Y2CrN (C2/m) was studied in HSEsol, where its magnetic moment per atom equals 0.82 μ_B/atom.
Within HSE06+D3(BJ), VZr2Se3S3 (P1) is found to have a magnetic moment per atom of 0.11 μ_B/atom.
CoPt8 (I4/mmm) (under biaxial strain of +1.5% in the (001) plane) was studied in r2SCAN+rVV10, where its magnetic moment per atom equals 0.46 μ_B/atom.
Within OFR2, fct CoPt is found to have a magnetic moment per atom of 1.13 μ_B/atom. Measurements on it find a net moment of 1.2 μB/atom.
VF2Cl2 (P2/c) was studied in HSE06+D3(BJ), where its magnetic moment per atom equals 0.20 μ_B/atom.
MnFeAl3 (Cmcm) was studied in LDA+SOC, where its magnetic moment per atom equals 0.29 μ_B/atom.
Within DFT (PBEsol), Co4Ti3Fe (Im-3m) (constrained to the Co4Mn3Fe lattice) is found to have a magnetic moment per atom of 0.49 μ_B/atom.
Within DFT (PBEsol), pyrophanite (TiMnO3) (remark: not the ground state) is found to have a magnetic moment per atom of 1.00 μ_B/atom.
CoMoN2 (P63/mmc) (constrained to the CdMoN2 lattice) was studied in hybrid DFT (HSE06), where its magnetic moment per atom equals 0.75 μ_B/atom.
Ta2Re2S7Se (P3m1) was studied in DFT (LDA), where its magnetic moment per atom equals 0.00 μ_B/atom.
CuBrCl (P2/m) was studied in OFR2, where its magnetic moment per atom equals 0.19 μ_B/atom.
Within hybrid DFT (HSE06), Ir3Co2 (I4/mmm) is found to have a magnetic moment per atom of 0.97 μ_B/atom.
Within hybrid DFT (HSE06), Ni2Ag3 (R-3m) (remark: doubtful) is found to have a magnetic moment per atom of 0.42 μ_B/atom.
LiMn3S4F2 (P-3m1) (+2% uniaxial strain along [11-20], other dimensions held) was studied in DFT (LDA), where its magnetic moment per atom equals 1.19 μ_B/atom.
PdNiF6 (R-3) (under +0.75% shear between [0001] and [11-20]) was studied in r2SCAN+rVV10, where its magnetic moment per atom equals 0.25 μ_B/atom. In the lab, unstrained PdNiF6 (LiSbF6 type, R-3) shows a saturation moment per atom of 0.177 μB (4.2 K, magnetization vs 1/H).
MnCu2SnTe3Se (Cm) was studied in DFT (r2SCAN), where its magnetic moment per atom equals 0.62 μ_B/atom.
Within HISS, ZrCo2Sn (I4/mmm) is found to have a magnetic moment per atom of 0.61 μ_B/atom. Experiment gives ZrCo2Sn (Fm-3m) a saturation moment per atom of 0.45 μB (polycrystal, SQUID magnetometry).
Nb2Rh2BiSb (P-4m2) was studied in AM05, where its magnetic moment per atom equals 0.00 μ_B/atom.
NiC2N2Se2 (C2/m) was studied in AM05+U+SOC, where its magnetic moment per atom equals 0.28 μ_B/atom.
Within DFT (LDA), CrSnO4 (Cmmm) is found to have a magnetic moment per atom of 0.33 μ_B/atom.
TiReSeTe3 (P3m1) was studied in SOGGA (remark: doubtful), where its magnetic moment per atom equals 0.02 μ_B/atom.
MoPtS2Te2 (P3m1) was studied in rVV10, where its magnetic moment per atom equals 0.38 μ_B/atom.
Within DFT (PBEsol), MnO (Cmc21) (-3% biaxial strain in the (001) plane, other dimensions held) (remark: doubtful: it relaxed to a cell whose proportions differ from the given one's by over 8%) is found to have a magnetic moment per atom of 0.00 μ_B/atom.
Within PBEsol+SOC, full-Heusler Co2FeAl (under biaxial strain of -2% in the (001) plane) is found to have a magnetic moment per atom of 1.23 μ_B/atom. Experimentally, unstrained Co2FeAl (Heusler, Fm-3m) has a saturation moment per atom of 1.3 μB (polycrystal, 4.2 K, SQUID magnetometry).
Within WC, NbCoNiAl (F-43m) (+2% uniaxial deformation along [111], cell otherwise fixed) is found to have a magnetic moment per atom of 0.19 μ_B/atom.
VCo (Pm-3m) was studied in DFT (r2SCAN), where its magnetic moment per atom equals 0.98 μ_B/atom.
Hf2VSSe5 (P3m1) was studied in DFT (PBEsol), where its magnetic moment per atom equals 0.12 μ_B/atom.
MnFeIn2 (Fm-3m) was studied in WC, where its magnetic moment per atom equals 1.35 μ_B/atom.
L12 FePd3 was studied in DFT (LDA), where its magnetic moment per atom equals 1.05 μ_B/atom. Experiment gives it a saturation moment per atom of 0.975 μB (Cu3Au type (L1_2)).
Within DFT (PBEsol), FeCd2Ag (P4/mmm) (+1% biaxial strain in the (001) plane) is found to have a magnetic moment per atom of 0.62 μ_B/atom.
Within DD-RSH-CAM, TaCoSn (F-43m) (constrained to the VCoSn lattice) is found to have a magnetic moment per atom of 0.00 μ_B/atom.
Within LDA (VWN), CdI2-type MnO2 is found to have a magnetic moment per atom of 1.00 μ_B/atom.